| formula | space group | method | result | expt. |
|---|---|---|---|---|
| GaNb | Cmcm | MACE-MPA-0 (machine-learned potential) | shear modulus (Hill average) 52.42 GPa; Young's modulus (Hill average) 142.8 GPa; Poisson's ratio (Hill average) 0.362; longitudinal speed of sound in a polycrystal 5.425 km/s; transverse speed of sound in a polycrystal 2.519 km/s; elastic Debye temperature 332.8 K | - |
| Br6Cs2Th | P-3m1 | PET-OMat-S (machine-learned potential) | shear modulus (Hill average) 2.71 GPa; Young's modulus (Hill average) 7.25 GPa; elastic constant C11 16.65 GPa; elastic constant C12 5.77 GPa; elastic constant C13 3.58 GPa; elastic constant C33 10.38 GPa | - |
| AuNi3Sn2 | P-3m1 | PET-OMat-S (machine-learned potential) | shear modulus (Hill average) 33.39 GPa; Young's modulus (Hill average) 92.38 GPa; elastic constant C11 199.9 GPa; elastic constant C12 122.3 GPa; elastic constant C13 90.62 GPa; elastic constant C33 187.1 GPa | - |
| YTaO4 | Cmc21 | PBEsol | shear modulus (Hill average) 71.38 GPa; Young's modulus (Hill average) 175.6 GPa; Poisson's ratio (Hill average) 0.230; longitudinal speed of sound in a polycrystal 5.358 km/s; transverse speed of sound in a polycrystal 3.173 km/s | YTaO4 (P2/c): Young's modulus 182 GPa (film, nanoindentation) |
| Au5Rh3Ti4 | C2/m | PET-OMat-S (machine-learned potential) | shear modulus (Hill average) 52.31 GPa; Young's modulus (Hill average) 141.5 GPa; highest zone-centre vibration of the computed cell 243.0 cm⁻¹; energy of mixing from TiRh2 and TiAu2 in the Cmmm structure -10.29 meV/atom; Poisson's ratio (Hill average) 0.353; longitudinal speed of sound in a polycrystal 4.249 km/s | - |
| Li2InO2F | P-3m1 | PET-OMAD-S (machine-learned potential) | shear modulus (Hill average) 42.41 GPa; Young's modulus (Hill average) 108.5 GPa; elastic constant C11 194.3 GPa; elastic constant C12 72.06 GPa; elastic constant C13 26.89 GPa; elastic constant C33 127.3 GPa | - |
| chalcopyrite copper aluminium diselenide | I-42d | PBEsol | shear modulus (Hill average) 29.48 GPa; Young's modulus (Hill average) 77.98 GPa; elastic constant C11 97.89 GPa; elastic constant C12 59.69 GPa; elastic constant C13 61.61 GPa; elastic constant C33 98.45 GPa | - |
| Al4LaW2 | I4/mmm | MACE-MPA-0 (machine-learned potential) | shear modulus (Hill average) 74.01 GPa; Young's modulus (Hill average) 190.1 GPa; elastic constant C11 218.9 GPa; elastic constant C12 99.94 GPa; elastic constant C13 89.13 GPa; elastic constant C33 350.6 GPa | - |